DFT results

formula & symmetry & case & functional & remark & result & lab value \\
\hline
Sn$_{3}$Au$_{2}$(10$\bar{1}$1) slab & R$\bar{3}$c, #167 & 8.8 Å thick film & DFT-LDA & - & E$_{vac}$ − E$_{F}$ 4.48 eV & - \\
Ni6GeTe2 & I4mm & (100) surface, 5.5 Å film & GGA-PBEsol & - & E$_{vac}$ − E$_{F}$ 4.63 eV & - \\
Ru$_{2}$MnAs & P4/mmm, #123 & neutral manganese on the ruthenium site, 32-atom cell, μ$_{i}$ = μ$_{i}$(pure element) & SevenNet-0 (machine-learned potential) & - & defect formation energy 0.15 eV & - \\
Mo$_{3}$Ti$_{2}$(100) slab & C2/m, #12 & 12.7 Å thick film & r²SCAN & - & mean NN distance 2.595 Å; extent of the slab's atomic coordinates along the surface normal 11.13 Å; smallest interatomic separation 2.489 Å & - \\
wüstite (FeO) & - & - & PET-OMat-S (machine-learned potential) & - & cell volume per atom 10.6 Å3/atom & volume = 10.12 Å³/atom (298 K, diffraction) \\
Ni$_{4}$Ir & - & (100)-cut slab, approx. thickness: 8 Å, orientation: {310} (parent cubic basis), substitution: Fe for outermost Ni & HISS & doubtful & E$_{vac}$ − E$_{F}$ 4.02 eV & - \\
AgCu2Al & P4mm & neutral Cu vacancy (9-fold site), 32-atom cell, from the pure elements & PBEsol+D3(BJ) & doubtful: it includes the strain energy of another functional's geometry & defect formation energy 1.18 eV & - \\
MoW$_{3}$Ta$_{3}$(11$\bar{2}$0) slab & R3m, #160 & 11.3 Å thick film & HSEsol & - & calculated band gap 0.00 eV & - \\
AgScP$_{2}$Se$_{6}$ & P$\bar{3}$1c, #163 & freestanding sheet, 4 monolayers & DFT-LDA & doubtful: the cell may not be fully relaxed & calculated E$_{g}$ (direct) 1.586 eV & - \\
ZrHf$_{2}$S$_{4}$Se$_{2}$ & P3m1, #156 & - & HSE06+D3(BJ) & - & calculated widest band gap in the vicinity of the Fermi level 1.280 eV; calculated HOMO-LUMO energy gap ΔE$_{HL}$ 1.280 eV & - \\
MgAu6Ge & P4/mmm & - & GGA-PBEsol & - & density of states within about 0.4 eV of the Fermi energy 0.360 states/eV per atom & - \\
VTiO$_{4}$ & P2$_{1}$/m, #11 & - & mBEEF & - & magnetic moment per atom 0.17 μ_B/atom & - \\
Zn$_{2}$Cd$_{3}$S$_{2}$Te$_{3}$ & R3m, #160 & - & Stillinger-Weber (force field) & without LO-TO splitting & highest-frequency Γ mode without LO–TO splitting 432 cm^-1 & - \\
AlAg(100) slab & C2/m, #12 & 8.2 Å thick film & r2SCAN+D3(BJ)+SOC & doubtful & density of states within about 0.2 eV of the Fermi energy 0.295 states/eV per atom & - \\
GeS$_{2}$ & Fdd2, #43 & iodine at the sulfur position (site 2 of 3), 1 of 24 replaced & HISS & - & calculated HOMO-LUMO energy gap ΔE$_{HL}$ 1.328 eV; net spin magnetization integrated over the cell 1 μB; highest spin moment of any atom 0.235 μB & - \\
CdZnSe2 & Pmn21 & (100) surface, 4.1 Å film & GGA-PBEsol & - & E$_{surf}$ 0.28 J/m² & - \\